cubic iron(II) oxide (space group Fm-3m, #225), started as R-3m / CHGNet 0.3.0 (machine-learned potential) / energy relative to the rock-salt phase: 0.00 meV atom⁻¹
tetragonal copper dialuminide (space group I4/mmm, #139) / r2SCAN (remark: doubtful) / mean Fermi speed: 10.54 10⁵ m/s
rhombohedral Hf$_{2}$Nb$_{2}$N$_{3}$ (space group R3m, #160) / PET-OMat-S (machine-learned potential) / C44: 81.13 GPa / ν (Hill average): 0.312 / speed of sound (longitudinal, polycrystalline): 5.691 km s⁻¹ / v$_{t}$ (polycrystal): 2.975 km s⁻¹ / elastic-constant Debye temperature T$_{D}$: 423.1 K
rhombohedral Zr$_{6}$TiN$_{7}$ (space group R-3m, #166), +1% biaxial strain in the (0001) plane / r2SCAN / computed energy gap: 0.00 eV
cubic perovskite calcium titanate / GW (G₀W₀@LDA) / computed min. direct gap: 3.958 eV; vs observed: CaTiO3 (orthorhombic perovskite, Pnma): smallest direct gap 3.5 eV (Gamma-Gamma, approximate)
monoclinic GaB$_{5}$P$_{6}$ (space group Cm, #8), +1.5% biaxial strain in the (001) plane / PBE / lattice constant a: 17.60 angstrom / unit-cell parameter b: 3.339 angstrom / c: 5.482 angstrom / density: 3.193 g cm⁻³ / mean nearest-neighbour distance: 2.014 angstrom / shortest P nearest-neighbour distance: 1.943 angstrom
α-quartz germanium dioxide (space group P3$_{2}$21, #154) / PBE / mean atomic volume: 14.4 Å³ per atom; vs observed: volume 13.53 Å³/atom (diffraction)
rock-salt TiN (space group Fm-3m) / revPBE (remark: without LO-TO splitting) / ω$_{max}$(Γ): 491 cm⁻¹
TiWCo4 (space group F-43m) / r2SCAN / magnetic moment: 1.15 μB per atom
orthorhombic Mg$_{7}$ZnO$_{8}$ (space group Cmmm, #65), -2.25% uniaxial strain along [100] / HSE06@PBE / computed min. direct gap: 6.289 eV
pyrite-type ruthenium disulfide (space group Pa-3, #205), -4.5% uniaxial strain along [111] / PBEsol / computed energy gap: 0.49 eV; vs observed: unstrained RuS2 (Pa-3): band gap 1.3 eV
tetragonal Mn$_{2}$Co$_{3}$Ni$_{3}$ (space group P-4m2, #115), -1% uniaxial strain along [001] / PBEsol / magnetic moment: 1.18 μB per atom
trigonal HgZn$_{3}$Te$_{4}$ (space group P3m1, #156) / Stillinger-Weber (force field) (remark: without LO-TO splitting) / ω$_{max}$(Γ): 274 cm⁻¹
tetragonal Ba$_{2}$TiSnO$_{6}$ (space group P4mm, #99), +1% biaxial strain in the (001) plane, other dimensions held / PBE / mean nearest-neighbour distance: 2.165 angstrom / shortest Ti nearest-neighbour distance: 1.808 angstrom / longest Ti–X distance (X = first-shell neighbor): 2.018 angstrom
HfTi2NbN4 (space group Pmm2) / r2SCAN+rVV10 / density of states N(E) averaged over approximately E$_{F}$ ± 0.2 eV: 0.386 states/eV per atom
orthorhombic Al$_{3}$GaSb$_{2}$As$_{2}$ (space group Cmm2, #35) / SCAN / conduction-band effective mass: 0.13 m_e
rhombohedral InSb$_{3}$S$_{6}$ (space group R3m, #160) / r2SCAN / directionally averaged hole effective mass (harmonic mean): 0.565 m_e
Cu4ScGa3O8 (space group P-3m1) / PBEsol+U / computed energy gap: 1.10 eV
KScZr2O6 (space group Amm2) / SevenNet-l3i5 (machine-learned potential) (remark: without LO-TO splitting) / ω$_{max}$(Γ): 759 cm⁻¹
CdZnTe2 (space group P4/mmm) / PET-OMat-S (machine-learned potential) / mean atomic volume: 26.7 Å³ per atom
cubic Cs$_{3}$TlCl$_{6}$ (space group Fm-3m, #225) / PBE / mean atomic volume: 40.6 Å³ per atom
tetragonal Ba$_{2}$LiScO$_{4}$ (space group P4/mmm, #123) / SevenNet-0 (machine-learned potential) / ΔH$_{f}$: -2.70 eV/atom
monoclinic Pt$_{2}$Co$_{2}$SiSn$_{3}$ (space group Pm, #6) / PBEsol / density of states N(E) averaged over approximately E$_{F}$ ± 0.2 eV: 0.522 states/eV per atom
orthorhombic BAlPSb (space group Pmm2, #25) / r2SCAN (remark: doubtful: it includes the strain energy of another functional's geometry) / ΔH$_{f}$: 0.05 eV/atom
orthorhombic FePtNi$_{6}$ (space group Cmcm, #63), +1.5% biaxial strain in the (010) plane, other dimensions held / rVV10 / density of states N(E) averaged over approximately E$_{F}$ ± 0.4 eV: 1.207 states/eV per atom / DOS spin polarization near E$_{F}$: -52.54 % / maximum local spin moment: 2.868 μ_B
Mo₂ReS₃Se₃, two-dimensional structure / MS2 / density of states N(E) averaged over approximately E$_{F}$ ± 0.2 eV: 0.406 states/eV per atom
rhombohedral BaY$_{2}$HfO$_{6}$ (space group R32, #155) / MACE-MPA-0 (machine-learned potential) / ΔH$_{f}$: -3.25 eV/atom
AlInGa₂O₆ (space group P3̄m1) / WC / computed energy gap: 1.91 eV
ZrSnSe$_{4}$, atomically thin sheet / MACE-MPA-0 (machine-learned potential) / lowest q = 0 optical phonon frequency ν$_{opt}$ (minus sign if imaginary): 37.24 cm⁻¹
LuF3 (space group P-3c1), +1.2% uniaxial strain along [0001] / PBE+D3 (remark: doubtful) / directionally averaged hole effective mass (harmonic mean): 3.135 m_e
trigonal GaAlSb$_{2}$ (space group P3m1, #156), at 20 GPa / GW (G₀W₀@LDA) / computed min. direct gap: 1.608 eV
trigonal Pb$_{2}$CdSeTe$_{2}$ (space group P-3m1, #164) / PBE (remark: doubtful: the gap is so narrow that the bands may be inverted) / conduction-band effective mass: 0.19 m_e